Q: What does optB86b-vdW give for perovskite potassium trifluoronickelate (Pm-3m)?
A: The V/N is 12.9 Å3/atom.

Measurements on YAlO3 (P63/mmc) find a volume of 12.34 Å³/atom (diffraction).
Q: What does MS2 give for hexagonal yttrium monoaluminate?
A: The V/N is 11.7 Å3/atom.

In the lab, Sc (P63/mmc) shows a volume of 24.97 Å³/atom (diffraction).
Q: What does AM05 give for α-scandium?
A: The V/N is 23.8 Å3/atom.

Experiment gives FeF2 (P42/mnm) a volume of 12.17 Å³/atom (diffraction).
Task: estimate the vdW-DF2 result for rutile FeF2 (P42/mnm).
Answer: V/N 12.9 Å3/atom